First-principles data

With GGA-PBEsol, we obtain for the Sc3CoC4(010) surface (Immm) (t_film = 6.4 Å) a theoretical energy band gap of 0.00 eV. When bulk Sc3CoC4 (Immm) is measured, the band gap is 0 eV (a metal, no gap).

With GGA-PBEsol, we obtain for InAlO3 (Cm) a theoretical energy band gap of 2.00 eV.

With PBE0@PBE, we obtain for an atomically thin sheet of tetradymite-type Bi2Se2Te (2-layer) a theoretical energy band gap of 1.71 eV. In experiments on bulk Bi2Se2Te (alloy, R-3m), the band gap is 0.25 eV (ARPES at 10-80 K).

With GGA-PBE, we obtain for the Al3P2As(010) surface (Imm2) (t_film = 11.8 Å) a theoretical energy band gap of 1.04 eV.

Calculations on the (100) surface of BiSbSe3 (Pnma) (11.6 Å film) with HSE yield a theoretical energy band gap of 1.50 eV.

With r2SCAN+rVV10, we obtain for NbVSe5 (Pm) a theoretical energy band gap of 0.36 eV.

With rSCAN, we obtain for 3R-CaGe2 (R-3m) a theoretical energy band gap of 0.00 eV.

With HSE06@PBE, we obtain for the (11-20) surface of Li2TaNbO6 (R-3) (5.2 Å film) (remark: doubtful: the cells may differ in a second way, such as a distortion that only some of them made, so their differences needn't come from the stated change) a theoretical energy band gap of 5.39 eV.

Calculations on Na2AuSb (Cmcm) with HSE06@PBE yield a theoretical energy band gap of 0.69 eV.

With LDA, we obtain for Al3InN2P2 (R3m) a theoretical energy band gap of 0.00 eV.

With HSE06@PBE, we obtain for an atomically thin sheet of W2S3Se (Cm) (2-layer) a theoretical energy band gap of 1.68 eV.

With GGA-PBE, we obtain for the MoRu(110) surface (Pm-3m) (t_film = 8.8 Å) a theoretical energy band gap of 0.00 eV. Experimentally, bulk Mo0.5Ru0.5 (alloy) has a band gap of 0 eV (a metal, no gap).

Calculations on Cd2ZnSSe2 (I-4m2) with r2SCAN+D3(BJ) yield a theoretical energy band gap of 1.37 eV.

Calculations on lead monoselenide (Cmcm) with HSEsol yield a theoretical energy band gap of 1.18 eV. Experimentally, PbSe (Fm-3m) has a band gap of 0.26 eV (295 K, optical absorption edge).

Calculations on rhombohedral antimony(III) iodide (R-3) with HSE yield a theoretical energy band gap of 2.56 eV. In the lab, SbI3 (R-3) shows a band gap of 2.2 eV.

With GGA-PBEsol, we obtain for a thin (110)-oriented layer of magnesium monoxide (thickness ≈ 10 Å, Zn substituted for the outermost Mg) a theoretical energy band gap of 1.23 eV.